Task: estimate the r²SCAN+rVV10 result for SrIn2I4 (C2/m).
Answer: E_f -1.09 eV/atom

Q: What does r²SCAN+U give for V2O3 (P21/c)?
A: The E_f is -2.42 eV/atom.
In experiments on V2O3 (R-3c), the formation enthalpy is -1219 kJ/mol (298 K).

Q: What does r²SCAN+U give for K2ScPuO6 (Fm-3m)?
A: The E_f is -2.70 eV/atom.

Q: What does r²SCAN+rVV10 give for C6H6CdN4 (P-1)?
A: The E_f is 0.04 eV/atom.

Task: estimate the r2SCAN meta-GGA result for Fe3Ni2Ir (Cmmm).
Answer: E_f -0.08 eV/atom

Q: What does r2SCAN meta-GGA give for LiGa(SO4)2 (C2/m)?
A: The E_f is -1.73 eV/atom.

Q: What does r2SCAN meta-GGA give for Sc5Si3 (I4/mcm)?
A: The E_f is -0.76 eV/atom.
Experiment gives Sc5Si3 (P63/mcm) a formation enthalpy of -719.1 kJ/mol (solute-solvent drop calorimetry at 1473 K).

Task: estimate the r2SCAN meta-GGA result for Pt6AgB3 (Cm).
Answer: E_f -0.20 eV/atom

Task: estimate the r2SCAN meta-GGA result for Ti2WB6 (P6/mmm).
Answer: E_f -0.82 eV/atom

Task: estimate the r2SCAN meta-GGA result for La8IrGa2 (C2/m).
Answer: E_f -0.43 eV/atom

Q: What does r2SCAN meta-GGA give for ScZrFe2Ge2C (Cm)?
A: The E_f is -0.53 eV/atom.

Q: What does r²SCAN+rVV10 give for C6H11Cl5OZr (P-1)?
A: The E_f is -0.69 eV/atom.

Task: estimate the r2SCAN meta-GGA result for Ti2Ir3Al (Cmmm).
Answer: E_f -0.94 eV/atom

Task: estimate the r2SCAN meta-GGA result for Hf2Ni6Pt (C2/m).
Answer: E_f -0.48 eV/atom

Q: What does r2SCAN meta-GGA give for Ba5PdAg (P21/m)?
A: The E_f is -0.24 eV/atom.

Task: estimate the r²SCAN+rVV10 result for Sc6Sn2BiTe3 (C2/m).
Answer: E_f -1.07 eV/atom

Q: What does r²SCAN+rVV10 give for CdHfBr6 (P-31c)?
A: The E_f is -1.38 eV/atom.

Q: What does r2SCAN meta-GGA give for Fe4Ir3Pd (Pmmm)?
A: The E_f is -0.16 eV/atom.

Task: estimate the r2SCAN meta-GGA result for RaScAtO6 (P312).
Answer: E_f -1.91 eV/atom

Task: estimate the r2SCAN meta-GGA result for TiFeSn (Pnma).
Answer: E_f -0.18 eV/atom

Task: estimate the r2SCAN meta-GGA result for Y3AsO6 (Cmc21).
Answer: E_f -3.19 eV/atom

Q: What does r2SCAN meta-GGA give for Y6In3O (Cmc21)?
A: The E_f is -0.98 eV/atom.

Task: estimate the r²SCAN+U result for Fe2V4O13 (P21/c).
Answer: E_f -2.17 eV/atom

Task: estimate the r2SCAN meta-GGA result for Tb2OSeF2 (P63/m).
Answer: E_f -3.76 eV/atom